Simulation summary

δ-Pd2Al3 (space group P-3m1) by SCAN -> volume 15.6 Å³/atom
Pt2IrGe (space group #69) by r²SCAN -> density of states within about 0.2 eV of the Fermi level 0.629 states/eV per atom
Sr2Pd2Au2SiGe3 (space group #5) by r²SCAN -> mean distance from Si to its 5 nearest neighbours 2.480 Å, mean distance from Ge to its 5 nearest neighbours 2.590 Å
Ba3GeS3O2 (space group #35) by MACE-MPA-0 (machine-learned potential) -> highest zone-centre vibration of the computed cell 645.5 cm⁻¹
YNi4In (space group #216) by r²SCAN -> volume 14.2 Å³/atom
Mg2CdZn3O6 (space group #156) by DFT-LDA -> energy of formation -2.04 eV/atom
LaNbO4 (space group I41/a) by r²SCAN -> volume 14.2 Å³/atom; vs experiment: LaNbO4 (C2/c): volume = 13.95 Å³/atom (diffraction)
Li2ScMnSe4 (space group P2/m) by GGA-PBEsol -> density of states within about 0.4 eV of the Fermi level 0.237 states/eV per atom, spin polarisation near the Fermi level 75.90 %, largest spin moment on one atom 3.753 μB
Mg3ZnO4 (space group #47), +2.4% (001) biaxial strain, out-of-plane dimension fixed by PET-OMAD-S (machine-learned potential) -> energy relative to the unstrained cell 12.97 meV/atom, mean in-plane stress, positive in tension 8.521 GPa
Sn2CdO2Cl2 (space group #12), with the lattice vectors of Sn2ZnO2Cl2 by r²SCAN+rVV10 -> mean distance to the nearest neighbour 2.299 Å, mean distance from the Cd site to its 2 nearest neighbours 2.135 Å
half-Heusler CuMgBi by HSE -> volume 21.7 Å³/atom
TiMo6Ga (space group #38) by GGA-PBEsol -> phonon-limited resistivity at 300 K 51.4 μΩ cm